First-principles data

When Ca2O4Si (Fd-3m) is calculated with DFT (r2SCAN), the energy of formation is -3.1 eV/atom. In experiments on Ca2O4Si (larnite, P21/c), the formation enthalpy is -2307 kJ/mol, or -3.4158 eV/atom (298 K).

We ran DFT (r2SCAN) on Cd3O8V2 (Cmce) and found that its energy of formation is -2.0 eV/atom.

When F40LuMg8Sb7 (P1) (no spin) is calculated with DFT (r2SCAN), the energy of formation is -3.1 eV/atom.

When HgO4W (C2/c) is calculated with hybrid DFT (HSE06), the energy of formation is -1.5 eV/atom. Experimentally, HgO4W (C2/c) has a formation enthalpy of -937 kJ/mol (298 K).

When Al53InN54 (R3) is calculated with DFT (r2SCAN), the energy of formation is -1.6 eV/atom.

When HoInS2 (R-3m) is calculated with r²SCAN+rVV10, the energy of formation is -1.6 eV/atom.

We ran SCAN on dmitryivanovite (Al2CaO4) and found that its energy of formation is -3.4 eV/atom. In experiments on Al2CaO4 (P21/c), the formation enthalpy is -2323 kJ/mol (298 K).

When TiSi (Fm-3m) (no spin) is calculated with DFT (r2SCAN), the energy of formation is -0.5 eV/atom. Measurements on TiSi (Pnma) find a formation enthalpy of -143 kJ/mol (mass spectrometry).

When Sb2O2(SeO3) (Aem2) is calculated with r²SCAN+rVV10, the energy of formation is -1.2 eV/atom.

When As12Be8P4Si7V (P1) is calculated with DFT (r2SCAN), the energy of formation is -0.3 eV/atom.

When AsBr2Er2 (P-3m1) is calculated with r²SCAN+D4, the energy of formation is -1.9 eV/atom.

We ran DFT (r2SCAN) on HMg17Sr2 (C2) (no spin) and found that its energy of formation is -0.1 eV/atom.